First-principles data

* ilmenite CdSnO3: PBE+D3(BJ) calculated smallest direct gap 1.256 eV [measured: band gap = 3.07 eV (ilmenite)]
* BaSrTi2O6 in Fm-3m: DFT-LDA calculated smallest direct gap 1.813 eV [measured: BaSrTi2O6 (alloy, Pm-3m): smallest direct gap = 3.96 eV (film, optical transmittance)]
* HfAsI in P3m1, (0001)-plane biaxial strain: -2%: PBE+D3(BJ) calculated smallest direct gap 1.528 eV
* Si2GeO6 in C2, (001)-plane biaxial strain: -1%: GGA-PBEsol calculated smallest direct gap 4.677 eV
* LiCl in P63mc: r²SCAN calculated smallest direct gap 6.648 eV [measured: LiCl (NaCl structure, Fm-3m): band gap = 9.4 eV]
* InGaSc2N4 in P3m1: HSE calculated smallest direct gap 2.326 eV
* BaSrZr2O6 in Amm2, (001)-plane biaxial strain: -1%: vdW-DF-cx calculated smallest direct gap 3.457 eV
* Pb2MgSe2Te in P-3m1: r²SCAN calculated smallest direct gap 1.241 eV
* Mo4Se3Te5 in Pm, (001)-plane biaxial strain: -1%: GLLB-SC calculated smallest direct gap 1.235 eV
* CdS in P63/mmc: revPBE+D3(BJ) calculated smallest direct gap 0.671 eV [measured: CdS (wurtzite, P63mc): band gap = 2.53 eV (300 K)]
* Li2As3 in C2/m: HSE calculated smallest direct gap 1.165 eV
* Li2TiTeO6 in R3, in the unit cell of Li2ZrTeO6: r²SCAN calculated smallest direct gap 2.840 eV [measured: unstrained Li2TiTeO6 (Pnn2): band gap = 3.67 eV]